Simulation summary

Formula	Symmetry	experiment	Functional	Remark	Result
Pt2LuSi	Pnma, no. 62	-	r2SCAN	metallic, and in good metals electrons carry most of the heat	bulk over shear modulus 2.61; longitudinal sound speed 4.19 km/s; transverse sound speed 2.11 km/s; mean sound speed 2.37 km/s; Debye temperature 275 K; minimum lattice thermal conductivity 0.71 W/(m K)
Ti6ON5	C2/m, no. 12	-	r2SCAN	-	bulk modulus 277 GPa
ZrSc2Na2S6	C2/m, no. 12	-	r2SCAN	-	quadrupole coupling size (Sc) 2.33 MHz; highest NQR line (Sc) 0.499 MHz; field gradient Vzz (Zr) -1.51 ×10²¹ V/m²; field gradient's asymmetry (Zr) 0.43; quadrupole coupling size (Zr) 6.42 MHz; highest NQR line (Zr) 1.86 MHz
SrAg3Al3	P21/m	-	r2SCAN	-	formation energy -0.16 eV/atom
CuPt4Y2Ge3	P-4m2, no. 115	-	r2SCAN	-	interband ε2 (3 eV) 10; interband ε2 (5 eV) 7.7
C12H6N2S3	P-1	volume 12.46 Å³/atom (150 K, diffraction)	r2SCAN+rVV10	-	volume 12.0 Å³/atom
Bi2Au3Sb2	C2/m, no. 12	-	r2SCAN+rVV10	-	mean Bader charge (Au) -0.59 e; mean Bader charge (Bi) 0.58 e; mean Bader charge (Sb) 0.31 e
Ca3Ag3Sb2As	P-62m	-	r2SCAN	-	interband ε2 (0.5 eV) 2.1; interband ε2 (0.75 eV) 2.1; interband ε2 (1 eV) 2.2; interband ε2 (1.25 eV) 4.3; interband ε2 (1.5 eV) 9.6; interband ε2 (2 eV) 9.7
CuNi3Ca2As4	P-4m2, no. 115	-	r2SCAN	-	quadrupole coupling size (Cu) 1.62 MHz; highest NQR line (Cu) 0.808 MHz
Pt5Pd	P4/mmm, no. 123	-	r2SCAN	-	interband ε2 (0.5 eV) 98; interband ε2 (0.75 eV) 66; interband ε2 (1 eV) 49; interband ε2 (1.25 eV) 38; interband ε2 (1.5 eV) 30; interband ε2 (2 eV) 21
NpPbKCl6	P-31c, no. 163	-	r2SCAN+U	-	theoretical band gap 2.83 eV
Zr4AgN2	Cmcm	-	r2SCAN	-	field gradient Vzz (Ag) 9.30 ×10²¹ V/m²; field gradient's asymmetry (Ag) 0.65; field gradient Vzz (N) 0.18 ×10²¹ V/m²; field gradient's asymmetry (N) 0.73; quadrupole coupling size (N) 0.089 MHz; highest NQR line (N) 0.083 MHz
PdCu2Rb3F9	C2, no. 5	-	r2SCAN+U	-	energy above hull 15 meV/atom; density 5.02 g/cm³
YLa2Sb3	P-3m1, no. 164	-	r2SCAN+rVV10	-	sunlight absorbed by an opaque piece 61 %; daylight through a 10 nm film 37 %; width of hyperbolic range 0.00 eV; mean interband ε2 from 800 to 2500 nm 10
Ca2P2S6	P21/c, no. 14	-	r2SCAN shifted to the HSE06 gap	-	refractive index at long wavelengths 2.27; electronic permittivity 5.17; refractive index at 589 nm 2.36; birefringence at long wavelengths 0.064; birefringence at 589 nm 0.070; Abbe number 20
Ni3MgP2	C2/m, no. 12	-	r2SCAN	-	interband ε2 (3 eV) 11; interband ε2 (5 eV) 7.6